Calculated properties

ordered Zn<sub>0.5</sub>Cd<sub>0.5</sub>Ge<sub>0.5</sub>Si<sub>0.5</sub>O<sub>3</sub> in #146, uniaxially strained by +2% along [0001]; r2SCAN meta-GGA; lattice constant a 4.940 Å; lattice constant c 14.71 Å; density 6.002 g/cm³; mean distance to the nearest neighbour 1.865 Å; shortest distance from Ge to its first shell of neighbours 1.853 Å; longest distance from Ge to its first shell of neighbours 1.960 Å
Mg<sub>3</sub>Cd<sub>3</sub>S<sub>5</sub>Se in #156; DFT (PBE); lattice constant a 4.158 Å; lattice constant c 20.19 Å; density 3.567 g/cm³; mean distance to the nearest neighbour 2.517 Å; shortest distance from Mg to its first shell of neighbours 2.461 Å; longest distance from Mg to its first shell of neighbours 2.598 Å
PdAuSn8 in C222, +1.5% biaxial strain in the (001) plane; DFT (PBEsol); lattice constant a 6.599 Å; lattice constant b 11.75 Å; lattice constant c 6.334 Å; density 8.471 g/cm³; mean distance to the nearest neighbour 2.806 Å; shortest distance from Sn to its first shell of neighbours 2.797 Å
MgGa2O4 in R3m; DFT (PBEsol); lattice constant a 5.891 Å; lattice constant c 14.38 Å; density 5.249 g/cm³; mean distance to the nearest neighbour 1.934 Å; shortest distance from Ga to another atom 1.889 Å; vs experiment: MgGa2O4 (spinel, Fd-3m): density = 5.317 g/cm³ (single crystal, X-ray density)
SbFeNi<sub>2</sub>O<sub>6</sub> in #146; DFT (PBE); lattice constant a 5.115 Å; lattice constant c 13.83 Å; density 6.214 g/cm³; mean distance to the nearest neighbour 1.967 Å
AgNbS<sub>3</sub> in #161; DFT (PBEsol); lattice constant a 6.338 Å; lattice constant c 16.92 Å; density 5.025 g/cm³; mean distance to the nearest neighbour 2.364 Å; shortest distance from Nb to its first shell of neighbours 2.320 Å; longest distance from Nb to its first shell of neighbours 2.616 Å
Li<sub>3</sub>Au in #225; DFT-LDA; lattice constant a 6.101 Å; density 6.370 g/cm³; mean distance to the nearest neighbour 2.642 Å; vs experiment: a = 6.302 Å (diffraction)
MnFePtNi in #65; DFT-LDA; lattice constant a 7.158 Å; lattice constant b 10.06 Å; lattice constant c 2.568 Å; density 13.09 g/cm³; mean distance to the nearest neighbour 2.356 Å; shortest distance from Mn to its first shell of neighbours 2.103 Å